crystal & space group & system & measured & functional & remark & result \\
\hline
trigonal Mg$_2$ZnSSe$_2$ & P3m1, no. 156 & - & - & DFT-r2SCAN & - & density 3.517 g/cc; average nearest-neighbour interatomic distance 2.467 angstrom; lattice parameter along the a axis 4.073 angstrom; lattice constant c 19.98 angstrom; average of the 4 shortest interatomic distances from the Mg site 2.521 angstrom \\
ZrSi2CGe2 & Imm2 & - & - & AM05 & - & electronic density of states near the Fermi level (within about 0.2 eV) 0.338 states/eV per atom \\
orthorhombic Y$_2$GeO$_5$ & Cmc2$_1$, no. 36 & - & Y2GeO5 (C2/c): volume 14.09 Å³/atom (300 K, diffraction) & MACE-MPA-0 (machine-learned potential) & - & atomic volume 14.2 Å3/atom \\
tetragonal BaLu$_3$ & P4/mmm, no. 123 & - & - & BEEF-vdW & without LO-TO splitting & highest phonon wavenumber at q = 0 (without LO–TO splitting) 108 1/cm \\
hexagonal MoP & P$\bar{6}$m2, no. 187 & - & volume 14.35 Å³/atom (diffraction) & TM & - & atomic volume 14.2 Å3/atom \\
tetragonal Cu$_5$SnSb & P4/mmm, no. 123 & - & - & r²SCAN+SOC & - & atomic volume 15.6 Å3/atom \\
rhombohedral CdAl$_4$As$_4$S & R3m, no. 160 & biaxially strained by +0.5% in the (10$\bar{1}$0) plane & - & DFT-PBEsol & - & calculated band gap 1.37 eV \\
rhombohedral CrMo$_3$Ru$_2$ & R$\bar{3}$m, no. 166 & biaxially strained by +1.2% in the (11$\bar{2}$0) plane & - & MACE-MPA-0 (machine-learned potential) & - & min. optical phonon freq. at Γ (imag. as negative) 72.06 1/cm \\
rhombohedral Mg$_2$PI & R3m, no. 160 & - & - & r²SCAN+D3(BJ) & - & calculated band gap 1.96 eV \\
monoclinic Ge$_3$S$_5$Se & Cm, no. 8 & biaxially strained by +3% in the (001) plane & - & DSH & - & calculated band gap 1.33 eV \\
monoclinic Li$_3$PSe$_3$S & Cm, no. 8 & - & - & DFT-r2SCAN & - & min. optical phonon freq. at Γ (imag. as negative) 64.18 1/cm \\
trigonal MgCdZnO$_3$ & P$\bar{3}$m1, no. 164 & under uniaxial strain of -1% in the [0001] direction & - & r²SCAN+D4 & - & min. optical phonon freq. at Γ (imag. as negative) 62.77 1/cm; average electronic part of the relative permittivity 4.406; isotropically averaged refractive index n(λ → ∞) 2.099 \\